Calculated properties

At the PET-OMat-S (machine-learned potential) level, the (1 1 0) face of orthorhombic AlCuNi2 (space group Pmm2) (8.3 Å slab) shows a surface formation energy of 1.5 J m⁻².
According to PBEsol, a neutral Mg-on-Zn antisite (site 2 of 2) in MgZn2O3 (space group P31m) (36-atom cell, from the pure elements) has an energy of formation of -2.4 eV.
According to MS2, tetragonal RhLaGe3 (space group I4mm) has a calculated band-gap energy of 0.0 eV. Experiment gives RhLaGe3 (I4mm) a band gap of 0 eV (a metal, no gap).
At the r2SCAN+D3(BJ) level, tetragonal stannic oxide (space group P42/nmc) shows a volume per atom of 11 Å³/atom. In experiments on SnO2 (P42/mnm), the volume is 11.91 Å³/atom (diffraction).
At the PBEsol level, the (0 1 0) face of orthorhombic RuWP2 (space group Pmn21) (5.8 Å slab) shows a mean nearest-neighbor separation of 2.390 angstrom, a height difference between the highest and lowest nuclei in the film of 4.608 angstrom and a minimum atomic pair distance r_min of 2.384 angstrom.
According to PET-OMat-S (machine-learned potential), monoclinic InAl2B3As6 (space group Cm) has a volume per atom of 20 Å³/atom.
According to WC, a sheet of Mo3SeS5 (remark: doubtful: it includes the strain energy of another functional's geometry) has an alloy formation energy referenced to the corresponding MoS2 and MoSe2 sheets of -0.100 meV atom⁻¹.
At the r²SCAN level, a neutral hafnium-site vacancy (next to 5 C and 1 N) in tetragonal Hf3C2N (space group I4/mmm) (supercell of 30 atoms) shows a N(E) within ~0.4 eV of E_F of 0.213 states/eV per atom.